{"formula": "AgGaOS", "sg": "Pmm2", "xc": "PBE+D3(BJ)", "shear modulus (Hill average) [GPa]": 18.92, "Young's modulus (Hill average) [GPa]": 52.79}
{"formula": "MgZnGaAl3O8", "sg": "R3m", "xc": "DFT (PBEsol)", "remark": "doubtful", "hole mass (harmonic mean over directions) [m_e]": 1.285}
{"formula": "ordered MoSe0.5Te1.5", "sg": "P3m1", "case": "neutral Se-site vacancy (V_Se), 24-atom cell, from the pure elements", "xc": "PET-OMat-S (machine-learned potential)", "remark": "doubtful: it includes the strain energy of another functional's geometry", "defect formation energy [eV]": 3.16}
{"formula": "c-boron phosphide", "case": "(110) slab, 4.8 Å film", "xc": "SCAN", "work function [eV]": 6.09}
{"formula": "Ba2LaTaO6", "sg": "C2/m", "xc": "SevenNet-l3i5 (machine-learned potential)", "energy of formation [eV/atom]": -3.10}
{"formula": "ordered BiSbS1.5Te1.5", "sg": "Cm", "case": "Sn substituting for Bi (Sn_Bi) (next to 6 S), 1 in 6", "xc": "PBE+D3(BJ)", "computed widest gap near the Fermi level [eV]": 0.352, "computed gap between filled and empty levels [eV]": 0.000}
{"formula": "ordered W0.5Mo0.5Si2", "sg": "Cmme", "xc": "DFT-LDA", "density of states within about 0.4 eV of the Fermi level [states/eV per atom]": 0.121}
{"formula": "HfTiZr2O8", "sg": "P-1", "xc": "LAK", "remark": "doubtful: the cell and its end members may not have kept one structure", "energy of mixing from HfZrO4 and TiZrO4 in the P21/c structure [meV/atom]": 7.372}
{"formula": "HfTa3C4", "sg": "Pm-3m", "case": "P substituting for C (P_C) (next to 2 Hf and 4 Ta), 1 in 16", "xc": "PET-MAD-S 1.6 (machine-learned potential)", "substitution energy [eV]": 1.53}
{"formula": "RuCoNi2Si8", "sg": "R-3m", "xc": "DFT (PBE)", "density of states within about 0.4 eV of the Fermi level [states/eV per atom]": 0.280}
{"formula": "WSTe", "sg": "R3m", "xc": "DFT-LDA", "volume [Å³/atom]": 20.2}
{"formula": "bcc indium", "case": "(001) slab, 11.5 Å film", "experiment": "In (I4/mmm): work function 4.12 eV", "xc": "revPBE", "work function [eV]": 3.66}
{"formula": "AlGaAs2", "sg": "I-4m2", "case": "Si substituting for Al, 1 in 8", "xc": "DFT (PBE)", "remark": "doubtful", "net spin moment of the cell [μB]": 0.085, "largest spin moment on one atom [μB]": 0.010}
{"formula": "2H-tungsten telluride", "sg": "P63/mmc", "case": "isolated sheet, 2 layers", "xc": "r2SCAN meta-GGA", "electron affinity [eV]": 3.61}
{"formula": "MoPt2", "sg": "Immm", "case": "(010) slab, 5.9 Å film", "xc": "DFT (PBEsol)", "mean distance to the nearest neighbour [Å]": 2.711, "distance between the film's outermost nuclei [Å]": 3.816, "shortest distance between two atoms [Å]": 2.685}
{"formula": "PdPtTe2", "sg": "R3m", "case": "Bi substituting for Te (next to 3 Pd), 1 in 14", "xc": "optB88-vdW", "remark": "doubtful: it includes the strain energy of another functional's geometry", "substitution energy [eV]": 0.27}